First-principles data

optB88-vdW gives ordered AuBr0.5I0.5 (space group #101) an average volume per atom of 31.0 Å³/atom.

r2SCAN predicts that Sr2ZnWO6 (space group I4/m) has an average volume per atom of 12.5 Å³/atom. Experiment gives Sr2ZnWO6 (Fm-3m) a volume of 12.59 Å³/atom (diffraction).

PBEsol predicts that FeCr2Se4 (space group C2/m) has an average volume per atom of 16.8 Å³/atom.

PBEsol gives Mg4YCu2 (space group R-3m) an average volume per atom of 19.2 Å³/atom.

PBEsol gives TiPd4Ni3Ge4 (space group P-42m) an average volume per atom of 14.0 Å³/atom.

PET-OMat-S+D3(BJ) (machine-learned potential) gives Ba2PbBr3I3 (space group #189) an average volume per atom of 35.0 Å³/atom.

OFR2 gives CrNiRh2 (space group P4/mmm) (remark: doubtful) an average volume per atom of 12.4 Å³/atom.

r2SCAN predicts that Ca4Ir2PdPtN4 (space group #69) has an average volume per atom of 16.8 Å³/atom.

r2SCAN+rVV10 gives Y2NBi (space group P4/nmm) an average volume per atom of 23.1 Å³/atom.

r2SCAN predicts that RhSbO4 (space group #14) has an average volume per atom of 11.2 Å³/atom.

HSE06 predicts that Sc2AlP3 (space group C222) has an average volume per atom of 24.1 Å³/atom.

rigid-ion Morse (force field) predicts that Gd2S3-type scandium oxide has an average volume per atom of 11.2 Å³/atom. Experimentally, Sc2O3 (Ia-3) has a volume of 11.96 Å³/atom (diffraction).

r2SCAN gives Ir3Co4Pt (space group #99) an average volume per atom of 12.8 Å³/atom.

r2SCAN predicts that ordered Mg0.75Zn0.25Pt (space group #69) has an average volume per atom of 15.1 Å³/atom.

rev-vdW-DF2 gives SiBiTe3 (space group P-31m) an average volume per atom of 33.5 Å³/atom.

PBEsol predicts that ordered Zr0.5Ti0.5AsTe0.5Se0.5 (space group #44) has an average volume per atom of 19.8 Å³/atom.

PBEsol predicts that double perovskite NaBa2O6I has an average volume per atom of 14.7 Å³/atom.

PET-OMAD-S (machine-learned potential) gives Cd5Hg7S10Se2 (space group #6) an average volume per atom of 25.6 Å³/atom.

PET-OMat-S (machine-learned potential) predicts that Zr2RuPtGe2 (space group #26) has an average volume per atom of 17.2 Å³/atom.

PET-OMAD-S (machine-learned potential) predicts that MgPtPdGe (space group #216) has an average volume per atom of 15.0 Å³/atom.

PBEsol predicts that PdAuCu4Al6 (space group #139) has an average volume per atom of 13.6 Å³/atom.

PBEsol gives Sc5RhAu4 (space group P4/mmm) an average volume per atom of 18.4 Å³/atom.

HSE06 gives Rb2LiCrBr6 (space group P-3m1) an average volume per atom of 31.5 Å³/atom.

LDA gives Mg2Al2S2Se3 (space group #164) an average volume per atom of 21.5 Å³/atom.